Computed values

We ran r²SCAN+rVV10 on MnMo<sub>2</sub>Te<sub>4</sub> (C2/m) and found that its E<sub>f</sub> is -0.25 eV atom⁻¹.
When double perovskite MnNiO<sub>6</sub>Sc<sub>2</sub> is calculated with r²SCAN+U+rVV10 (remark: the magnetic order is undecided), the total magnetic moment per atom is 0.50 μB/atom.
When Cu<sub>8</sub>PdSc<sub>3</sub> (P3m1) is calculated with DFT-r2SCAN, the total magnetic moment per atom is 0.00 μB/atom.
When AlCNSi (P3m1) is calculated with DFT-PBEsol, the total magnetic moment per atom is 0.00 μB/atom.
When the (100) surface of PbY4Te3 (I4/mmm) is calculated with DFT-r2SCAN (remark: on (100), next to Pb and Y), the E<sub>a</sub>(H<sub>2</sub>* dissociation, r2SCAN) is 0.99 eV, the dissociative adsorption barrier of gas-phase H<sub>2</sub> (r2SCAN) is 0.766 eV and the E<sub>TS</sub>(H<sub>2</sub> dissociation, r²SCAN) is 0.77 eV.
We ran an optimally tuned hybrid (PBE-based) on AgInMg<sub>2</sub>Se<sub>4</sub> (Pmn2<sub>1</sub>) and found that its tuned SR EXX fraction is 35.2 % and its spread of the WF selected for tuning is 2.45 Å².
We ran HSE06 with spin-orbit coupling on Pb2ZrTiO6 (I4mm) and found that its conduction-band-edge spin splitting calculated with HSE06 is 21 meV, its coefficient of the k-linear term in the conduction-band-edge spin splitting calculated with HSE06 is 0.45 eV Å, its Rashba-like share of the spin pattern at the bottom of the conduction band (HSE06 hybrid functional) is 100 %, its single-axis share of the spin texture at the conduction band minimum in HSE06 is 50 %, its overall weight of one spin axis in the CB-edge spin texture with the HSE06 hybrid functional is 50 % and its valley splitting Δ<sub>v</sub> of the valence band edge at the HSE06 level is 0.000 meV.
We ran r²SCAN+rVV10 on CeZr6O14 (Pmm2) and found that its modulus of rigidity (G) is 75 GPa and its E-modulus is 198 GPa.
We ran vdW-DF-cx on PdS (palladium sulfide) (R-3m) and found that its cell volume per atom is 17.0 A^3/atom. Experiment gives PdS (P42/m) a volume of 17.07 Å³/atom (diffraction).
When BaMg2In2 (I4/mmm) is calculated with r²SCAN+rVV10, the compression modulus is 38 GPa.
When mullite-type Bi<sub>2</sub>Fe<sub>4</sub>O<sub>9</sub> is calculated with DFT-HSE06, the calculated band gap E<sub>g</sub> is 3.60 eV. Experimentally, it has a band gap of 2.1 eV (approximate value).
We ran DFT-r2SCAN on Ag<sub>15</sub>Ga<sub>16</sub>S<sub>8</sub>Se<sub>24</sub>Tl (P1) (gap: HSE06, wavelength: 589, thickness: 500) and found that its calculated Kane energy E<sub>P</sub> of the lowest direct interband transition is 0.33 eV.
We ran DFT-r2SCAN on Sn3Se4 (R-3m) and found that its E<sub>f</sub> is -0.40 eV atom⁻¹.
We ran DFT-r2SCAN on Tb2Ir2Hg (Immm) and found that its crystallographic density D<sub>x</sub> is 14.01 g/cm3 and its total DOS at the Fermi energy is 0.584 per eV per atom.
When BaO<sub>8</sub>P<sub>2</sub>Sr<sub>2</sub> (R-3m) is calculated with DFT-r2SCAN, the modulus of rigidity (G) is 44 GPa and the E-modulus is 115 GPa.
When CuGaTm (Pnma) is calculated with DFT-r2SCAN, the compression modulus is 95 GPa.
We ran DFT-r2SCAN on YZrGa (I4/mmm) and found that its crystallographic density D<sub>x</sub> is 5.82 g/cm3, its signed distance to the hull of all other phases (positive above) is 17 meV atom⁻¹, its cohesion energy is 4.74 eV atom⁻¹ and its total DOS at the Fermi energy is 0.81 per eV per atom.
When Al<sub>2</sub>BeN<sub>4</sub>Si (Pc) is calculated with an optimally tuned hybrid (PBE-based), the calculated direct–fundamental bandgap difference (optimally tuned hybrid functional) is 0.11 eV, the tuned SR EXX fraction is 29.4 % and the spread of the WF selected for tuning is 1.25 Å².
When Ba<sub>2</sub>OTe (P4/nmm) is calculated with DFT-HSE06, the calculated direct gap E<sub>g</sub>^dir is 2.61 eV and the calculated band gap in the presence of spin-orbit coupling is 2.37 eV. Experiment gives Ba2OTe (P4/nmm) a band gap of 2.93 eV (single crystal, optical absorption edge) and an optical gap of 3.0 eV (approximate value).
We ran DFT-r2SCAN on IrLa<sub>2</sub>O<sub>6</sub> (P2<sub>1</sub>/c) and found that its crystallographic density D<sub>x</sub> is 7.12 g/cm3, its signed distance to the hull of all other phases (positive above) is -31 meV atom⁻¹ and its cohesion energy is 6.03 eV atom⁻¹.
We ran r²SCAN+rVV10 on the (101) surface plane of AsBaLi<sub>2</sub> (P4/nmm) and found that its E<sub>vac</sub> − E<sub>F</sub> is 1.99 eV.
When Si substituting for P (SiP) in AlInP<sub>2</sub> (P-4m2) is calculated with r²SCAN, against HSE06's band edges, the depth of the donor charge transition level from the CBM is 2.20 eV, the ionization energy of the deepest defect level, measured from the nearer band edge is 0.72 eV and the dopant acceptor level above the VBM is 0.72 eV.
We ran DFT-r2SCAN on AgBi<sub>2</sub>Pm (P4/nmm) and found that its r2SCAN adsorption energy of O relative to that of OOH is -2.73 eV.
When the (001) surface of I3Br (P-1) is calculated with r²SCAN+rVV10, the ionization potential is 6.24 eV.
When Mg<sub>16</sub>O<sub>48</sub>RhSn<sub>15</sub> (R3) is calculated with r²SCANh (remark: the magnetic order is undecided), the total magnetic moment per atom is 0.01 μB/atom.
When the (11-22) surface plane of Bi<sub>3</sub>Ca<sub>5</sub>O (P6<sub>3</sub>/mcm) is calculated with DFT-r2SCAN, the E<sub>vac</sub> − E<sub>F</sub> is 3.63 eV.
When AlPt<sub>2</sub>Y<sub>6</sub> (Immm) is calculated with DFT-r2SCAN, the crystallographic density D<sub>x</sub> is 6.65 g/cm3, the signed distance to the hull of all other phases (positive above) is 23 meV atom⁻¹, the cohesion energy is 5.17 eV atom⁻¹ and the total DOS at the Fermi energy is 0.74 per eV per atom.
When AgCuHgS<sub>4</sub>Sn (I-4) is calculated with DFT-r2SCAN, the cell volume per atom is 22.9 A^3/atom.
When the (11-22) surface plane of Ge<sub>3</sub>Nd<sub>5</sub>O (P6<sub>3</sub>/mcm) is calculated with DFT-r2SCAN, the E<sub>vac</sub> − E<sub>F</sub> is 2.92 eV.
We ran DFT-r2SCAN on the (20-21) surface of Lu3Pt5 (P-62m) and found that its specific surface energy is 1.54 J/m².
When Sr<sub>2</sub>Sb<sub>2</sub>O<sub>7</sub> (strontium pyroantimonate) (Imma) is calculated with DFT-r2SCAN, the calculated band gap E<sub>g</sub> is 2.26 eV. In experiments on it, the band gap is 4.0 eV (weberite).
We ran DFT-r2SCAN on the (101) surface of Al4Si (I4/m) and found that its specific surface energy is 0.87 J/m².